Simulation summary

Formula  Symmetry  Functional  Remark  Volume per atom [Å3/atom]  lab value
hexagonal V2WC3  P-62c, hexagonal  PBEsol  -  9.5  -
NbTiN2  P-3m1  PBEsol  -  10.1  -
cubic CdHg3Se4  P-43m, cubic  LDA  -  27.8  -
body-centered cubic tungsten  -  PW91  -  16.1  volume = 15.85 Å³/atom (diffraction)
trigonal CoAgCu  P3m1, trigonal  PBEsol  not the ground state  13.0  -
tetragonal CoNi2Si6  I4/mmm, tetragonal  PET-OMAD-S (machine-learned potential)  -  12.8  -
trigonal LiCuClBr  P3m1, trigonal  PET-OMAD-S (machine-learned potential)  -  20.8  -
tetragonal arsenic pentafluoride  I4/m, tetragonal  SevenNet-0+D3(BJ) (machine-learned potential)  -  13.9  AsF5 (P63/mmc): volume = 15.42 Å³/atom (diffraction)